Simulation summary

When Y3FeAlS7 [P6_3, no. 173] is calculated with r²SCAN, the dE_g/dP is -17.6 meV/GPa, the calculated dE_g/d ln V is 1.16 eV, the calculated logarithmic volume derivative of the minimum direct bandgap is 0.37 eV, the normalized volume derivative of the magnetic moment, (V/M)(dM/dV) is 0.16 and the B is 66.0 GPa.
We ran r²SCAN on Sr3Cu2RuO9 [P-3m1, no. 164] and found that its shear modulus of elasticity is 74.9 GPa, its Young's modulus (Y) is 194 GPa, its Poisson's ratio σ is 0.29, its D_calc is 6.02 g/cc, its B is 155 GPa and its universal anisotropy index A^U is 0.19.
When LiSc2Cl6 [R3] is calculated with HSE, the size of the largest magnetic moment inside any scandium atomic sphere is 0.36 Bohr magnetons.
When Sc10In3Sb3 [P-62m, no. 189] is calculated with r²SCAN, the Sc 3d PDOS at EF (states/eV/Sc atom) is 0.69, the In 5s PDOS at EF (states/eV/In atom) is 0.005, the In 5p PDOS at EF (states/eV/In atom) is 0.18, the Sb 5s PDOS at EF (states/eV/Sb atom) is 0.007 and the Sb 5p PDOS at EF (states/eV/Sb atom) is 0.050.
We ran r2SCAN+rVV10 on C10H12CuN8S2 [P2_1/c, no. 14] and found that its magnetic polarization J is 0.033 T.
We ran r²SCAN on K3AgGe4 [Pmmn, no. 59] and found that its distance to the convex hull is 0.0 meV/atom, its cohesive energy is 2.86 eV per atom and its D_calc is 3.50 g/cc.
When Li7SbO6 [R3, no. 146] is calculated with r²SCAN, the effective mass of electrons in the (001) plane is 0.72 m₀ and the electron effective mass along c is 0.62 m₀.
We ran r²SCAN on RaHgF4 [C2/c] and found that its mean atomic volume is 19.1 Å³/atom.
We ran r2SCAN+rVV10 on CsAgUS3 [Cmcm, no. 63] and found that its Cs 5p orbital occupancy per atom is 6.0, its Cs 5p-band center vs. VBM (occupied states) is -8.67 eV, its Ag 4d orbital occupancy per atom is 9.7, its Ag 4d-band center vs. VBM (occupied states) is -4.51 eV, its U 6d orbital occupancy per atom is 2.4 and its U 5f orbital occupancy per atom is 2.9.
When double perovskite Sr2FeIrO6 [C2/m, no. 12] is calculated with r2SCAN+U, the D_calc is 7.08 g/cc.
In the lab, N3H13S2O8 (C2/c) shows a volume of 8.65 Å³/atom (293 K, diffraction). When N3H13S2O8 [C2/c, no. 15] is calculated with r2SCAN+rVV10, the mean atomic volume is 8.2 Å³/atom.
When FrMnCl3 [P6_3/mmc, no. 194] is calculated with r2SCAN+U+rVV10 shifted to the HSE06 gap, the n(0) is 1.76, the optical permittivity ε_opt is 3.08, the n at 589 nm is 1.78, the double refraction at long wavelengths is 0.020, the birefringence value (Δn) at λ = 589 nm is 0.022 and the νd is 44.
When Sr2InSn6 [Immm, no. 71] is calculated with r²SCAN, the density of states at the Fermi energy is 0.38 per eV per atom.
We ran r2SCAN+rVV10 on RbTl4Cl5 [Immm, no. 71] and found that its valence-band separation Ev1 − Ev2 is 0.23 eV.
We ran r2SCAN+rVV10 on UOBr3 [P4_2/mnm, no. 136] and found that its electron band mass is 33.00 m₀.
We ran r2SCAN+rVV10 on hörnesite (Mg3(AsO4)2·8H2O) and found that its mean atomic volume is 8.2 Å³/atom.